DFT results

LDA gives B2NP (space group P3m1) (-0.75% biaxial strain in the (0001) plane) (remark: doubtful: the gap is so narrow that the bands may be crossed or inverted) a calculated minimum vertical band gap of 1.117 eV.
PBEsol predicts that molybdenum (Mo) (space group Im-3m) has a theoretical density of 10.40 g/cm³, a mean nearest-neighbor separation of 2.710 Å, a unit-cell edge length a of 3.129 Å and a mean distance between the molybdenum site and the 8 closest atoms of 2.710 Å. Measurements on it find a density of 10.2 g/cm³ (bcc, 298 K) and a = 3.147 Å (bcc, 298 K).
LDA (VWN) predicts that delta-TiH2 (space group Fm-3m) has a near-Fermi-level density of states (DOS, window half-width ≈ 0.2 eV) of 0.580 states/eV per atom and a mean Fermi speed of 1.913 10⁵ m/s.
PET-OMat-S (machine-learned potential) predicts that delta-Pd2Al3 (space group P-3m1) has an average volume per atom of 16.3 Å³/atom.
PBE+D3 gives LiI (space group Fm-3m) (+1.5% biaxial strain in the (001) plane, other dimensions held) a conduction-band effective mass of 0.29 m_0.
PBE predicts that sphalerite (zinc sulfide) has an average volume per atom of 20.1 Å³/atom. As measured, it has a volume of 19.84 Å³/atom (diffraction).
vdW-DF-cx predicts that NiAs-type SnCu (space group P63/mmc) (under 2 GPa pressure) has a calculated bandgap of 0.00 eV.
PBEsol predicts that Ti3NbN4 (space group P4/mmm) has a ΔE_f of -1.73 eV per atom.